First-principles data

Li5SbO5 in C2/m, -1.5% uniaxial strain along [001]
functional: PBEsol
remark: without LO-TO splitting
highest-frequency Γ mode without LO–TO splitting: 696 cm-1

YSc4N5 in R-3m, -1.5% biaxial strain in the (0001) plane
functional: PBEsol
strain perpendicular to the (0001) plane: 0.714 %

TaVO5 in Pmn21, -1.5% biaxial strain in the (100) plane
functional: PBE
volume: 13.1 Å3/atom
experiment: unstrained TaVO5 (Pnma): volume = 16.19 Å³/atom (diffraction)

antiperovskite Ti3TlC
functional: MACE-MPA-0 (machine-learned potential)
lowest q = 0 optical phonon frequency ν_opt (minus sign if imaginary): 92.80 cm-1

Ge4Sb2BrI in Cm
functional: PET-MAD-S 1.6 (machine-learned potential)
remark: without LO-TO splitting
highest-frequency Γ mode without LO–TO splitting: 171 cm-1

Rb3CrF6 in I4/mmm
functional: PBEsol
unit-cell parameter a: 6.404 angstrom
c: 9.324 angstrom
mass density: 3.668 g/cm3
average nearest-neighbor distance: 2.144 angstrom

monoclinic HfO2, +4.5% biaxial strain in the (001) plane
functional: vdW-DF-cx
remark: doubtful
hole effective mass m_h* harmonically averaged over directions: 2.646 m0

NbWSe4 in P-6m2
functional: rev-vdW-DF2
mass density: 7.723 g/cm3
average nearest-neighbor distance: 2.576 angstrom
unit-cell parameter a: 3.374 angstrom
c: 12.93 angstrom
average Se-site bond length (3 nearest neighbors): 2.576 angstrom

ZrCo6Ge6 in P6/mmm
functional: PBEsol
electronic density of states near the Fermi level (within about 0.4 eV): 0.786 states/eV per atom

In3GaSe4 in P3m1, +2.4% uniaxial strain along [1-100]
functional: PBE+D3(BJ)
energy difference ΔE with respect to the unstrained lattice: 2.908 meV atom⁻¹
longitudinal stress in uniaxial tension (+) or compression (−): 1.374 GPa

LiMg14SbO16 in P4/mmm, +1.5% biaxial strain in the (110) plane
functional: PBEsol
calculated band-gap energy: 1.45 eV

WSSe in P-6m2, -3% biaxial strain in the (0001) plane, other dimensions held
functional: vdW-DF-cx
remark: doubtful
hole effective mass m_h* harmonically averaged over directions: 0.857 m0